Simulation summary

Hf3Ta3Sn2 in R32 was studied in mBEEF, where its average volume per atom equals 19 Å³ per atom.
TiV2TaSi4 in Pmm2 was studied in PBEsol, where its average volume per atom equals 14 Å³ per atom.
Within PBEsol, AlGa4N3Sb2 in R3m is found to have an average volume per atom of 16 Å³ per atom.
V2S5 in P2_1/m was studied in rVV10, where its average volume per atom equals 21 Å³ per atom.
ZnLa in Imma was studied in AM05, where its average volume per atom equals 24 Å³ per atom. In the lab, ZnLa (Pm-3m) shows a volume of 26.37 Å³/atom (diffraction).
AlNbN2 in I4_1/amd was studied in r²SCAN, where its average volume per atom equals 10 Å³ per atom.
Within MACE-MPA-0+D3(BJ) (machine-learned potential), chalcopyrite SnCdAs2 (biaxial ε∥ = +0.8%, (110) plane) is found to have an average volume per atom of 28 Å³ per atom.
NiIrSb in P4/nmm was studied in AM05, where its average volume per atom equals 15 Å³ per atom.
BeTe in P-3m1 was studied in MACE-MPA-0+D3(BJ) (machine-learned potential), where its average volume per atom equals 23 Å³ per atom.
Within PBEsol, In2Mg2O5 in R3m ([0001] axis strained uniaxially by +3%) is found to have an average volume per atom of 13 Å³ per atom.
Within MACE-MPA-0 (machine-learned potential), alpha-cristobalite SiO2 in P41212 is found to have an average volume per atom of 16 Å³ per atom. When it is measured, the volume is 14.27 Å³/atom (diffraction).
Mg2ZnC3N6 in C2/m was studied in PBEsol, where its average volume per atom equals 11 Å³ per atom.
Within r²SCAN, InY3O in Pm-3m is found to have an average volume per atom of 22 Å³ per atom.
Al2Ca3Se6 in R3 was studied in r²SCAN, where its average volume per atom equals 28 Å³ per atom.
PtSnTiSe6 in Cm was studied in rVV10, where its average volume per atom equals 24 Å³ per atom.
Within r2SCAN+D3(BJ), NbSe2 in P6_3/mmc is found to have an average volume per atom of 22 Å³ per atom. In experiments on NbSe2 (P-6m2), the volume is 22.24 Å³/atom (diffraction).
Ce2N2S in P-3m1 was studied in r²SCAN, where its average volume per atom equals 18 Å³ per atom.
Within r²SCAN, PTe in I4/mmm is found to have an average volume per atom of 25 Å³ per atom.
Within LDA, Ti5Rh4Co in P4/mmm is found to have an average volume per atom of 14 Å³ per atom.
Within PBEsol, SnGe4Si in Imm2 is found to have an average volume per atom of 24 Å³ per atom.
Within r²SCAN, HfZrBa2O6 in Fm-3m is found to have an average volume per atom of 15 Å³ per atom.
AuHgRbS2 in Cmme was studied in r²SCAN, where its average volume per atom equals 28 Å³ per atom.
MgCsRbBr3Cl in Imm2 was studied in PBEsol, where its average volume per atom equals 33 Å³ per atom.
InTe in R-3m (biaxial ε∥ = -1.6%, (0001) plane) was studied in rev-vdW-DF2, where its average volume per atom equals 36 Å³ per atom. Experiment gives unstrained InTe (Fm-3m) a volume of 29.22 Å³/atom (diffraction).